DFT results

crystal	space group	system	functional	remark	result	experimental value
Au4 Br2 Cl1 N3	C2, monoclinic	-1.5% [100] uniaxial strain	DFT-r2SCAN	-	volume 19.7 Å³ per atom	-
Al1 N3 Sc1 Y1	P2/c, monoclinic	at 5 GPa	DFT-PBEsol	-	volume 11.1 Å³ per atom	-
Ta2Nb3C2N3	Amm2	+2% biaxial strain in the (001) plane	DFT-PBE	-	volume 11.5 Å³ per atom	-
Ag1 Er1 Ni4	F-43m, cubic	-	MACE-MPA-0 (machine-learned potential)	-	volume 14.0 Å³ per atom	-
omega-Ti	-	ε_biax = +3% in the (10-10) plane, all other strains zero	GFN1-xTB (tight binding)	without LO-TO splitting	highest zone-center phonon frequency 258 cm⁻¹	-
Bi2 Ca1 Co1 Ni1	I-4m2, tetragonal	-	DFT-r2SCAN	-	calculated band gap 0.00 eV	-
Cd1 Pb1 Se2	P3m1, trigonal	-	HSE03	-	calculated band gap 1.42 eV	-
Mg7 Pb1 Se6 Te2	Amm2, orthorhombic	-	PBE+D3(BJ)	-	volume 29.7 Å³ per atom	-
Co1 Ni2 Ru1 Si8	Cm, monoclinic	-	PET-OMat-S (machine-learned potential)	-	lowest optical phonon at the zone centre (negative if imaginary) 89.51 cm⁻¹	-
S1 Se5 Sn3	P3m1, trigonal	-	SevenNet-0+D3(BJ) (machine-learned potential)	-	elastic constant C44 7.42 GPa; Poisson's ratio (Hill average) 0.343	-
Ga8Se5S3	Cm	-2.4% biaxial strain in the (100) plane	r²SCAN+D3(BJ)	-	calculated band gap 1.89 eV	-
Au1 Bi8 Pd1	C222, orthorhombic	-	DFT-PBEsol	-	density of states within about 0.2 eV of the Fermi level 0.581 states/eV per atom	-
14H-SiC	-	under biaxial strain of +1.5% in the (10-10) plane	GFN1-xTB (tight binding)	-	volume 11.5 Å³ per atom	unstrained SiC (P3m1): volume = 10.35 Å³/atom (diffraction)
C6 Cd1	P6/mmm, hexagonal	at 6 GPa	GFN1-xTB (tight binding)	-	calculated band gap 0.00 eV	-
ordered W0.75Mo0.25O3	P4/mmm, tetragonal	under biaxial strain of +1.2% in the (110) plane	DFT-r2SCAN	-	lattice constant a 7.620 Å; lattice constant c 3.850 Å; density 6.238 g/cm³; mean distance to the nearest neighbour 1.909 Å; shortest distance from W to its first shell of neighbours 1.905 Å; longest distance from W to its first shell of neighbours 1.925 Å	-
SnSi3O8	C2/m	-0.5% biaxial strain in the (100) plane	DFT-r2SCAN	-	mean electron effective mass 0.40 electron masses	-
Zr4CrC2N3	I4/mmm	-	SevenNet-0 (machine-learned potential)	without LO-TO splitting	highest zone-center phonon frequency 659 cm⁻¹	-
Ge1 N4 Si2	P2_1/m, monoclinic	+2% [010] uniaxial strain	PBE+D3(BJ)	-	mean electron effective mass 0.42 electron masses	-
marcasite-type RuSb2	Pnnm	+1.5% biaxial strain in the (100) plane, other dimensions held	DFT-PBEsol	without LO-TO splitting	highest zone-center phonon frequency 235 cm⁻¹	-
Ge1 O3 Zn1	Cm, monoclinic	-	DFT-PBE	-	mean distance from the Zn site to its first shell of neighbours 2.096 Å	-
Fe2 Ge1 Mn1	R-3m, rhombohedral	ε_biax = +3% in the (0001) plane, all other strains zero	DFT-PBE	doubtful	mean distance to the nearest neighbour 2.456 Å; shortest distance from Fe to its first shell of neighbours 2.440 Å; longest distance from Fe to its first shell of neighbours 2.943 Å	-
t-HfO2	-	ε_biax = +1.6% in the (001) plane, all other strains zero	GW (G0W0 from PBE)	-	calculated smallest direct gap 6.207 eV	unstrained HfO2 (phase not stated): smallest direct gap = 5.9 eV
Al1 N4 Sc2 Y1	C2, monoclinic	under biaxial strain of +1.5% in the (100) plane	DFT-PBEsol	-	energy relative to the unstrained cell 6.984 meV/atom; mean in-plane stress, positive in tension 6.595 GPa	-
ordered InSe0.75S0.25	P3m1, trigonal	P3m1 ordered phase, 0% dissimilar pairs	DFT (LDA)	-	calculated band gap 0.17 eV	-
MnCo2NiB2	Cm	-	LAK	-	net magnetic moment 1.13 μB per atom	-
Cd1 Cu2 Ge1 O4	P-3m1, trigonal	constrained to the Cu2PbGeO4 lattice	DFT-PBEsol	-	density of states within about 0.2 eV of the Fermi level 0.604 states/eV per atom; spin polarisation near the Fermi level -36.77 %; largest spin moment on one atom 0.206 μB	-
Cd1 O3 Sn1	R32, rhombohedral	-	MACE-MPA-0+D3(BJ) (machine-learned potential)	-	elastic constant C44 48.61 GPa; Poisson's ratio (Hill average) 0.350; longitudinal speed of sound in a polycrystal 5.472 km/s; transverse speed of sound in a polycrystal 2.630 km/s; elastic Debye temperature 373.5 K	Cd1 O3 Sn1 (perovskite structure, Pnma): longitudinal speed of sound = 6.33 km/s (polycrystal), transverse speed of sound = 3.38 km/s (polycrystal)
Fe2 P1	Fm-3m, cubic	constrained to the Ir2P lattice	DFT-PBEsol	-	mean distance to the nearest neighbour 2.399 Å; mean distance from the Fe site to its 4 nearest neighbours 2.399 Å	-
ordered Zr0.25Ti0.75O2	P-4m2, tetragonal	under biaxial strain of -1.2% in the (110) plane	DFT-PBE	-	calculated band gap 2.02 eV	-
InAlPSb	R3m	+1% biaxial strain in the (0001) plane	SevenNet-l3i5 (machine-learned potential)	without LO-TO splitting	highest zone-center phonon frequency 414 cm⁻¹	-
Pb1 Pd2 Y2	P4/mbm, tetragonal	-	DFT-PBEsol	-	formation energy -0.86 eV per atom	-
half-Heusler TiCoSb	-	at 4 GPa	GW (G0W0 from PBE)	-	calculated band gap 1.45 eV	-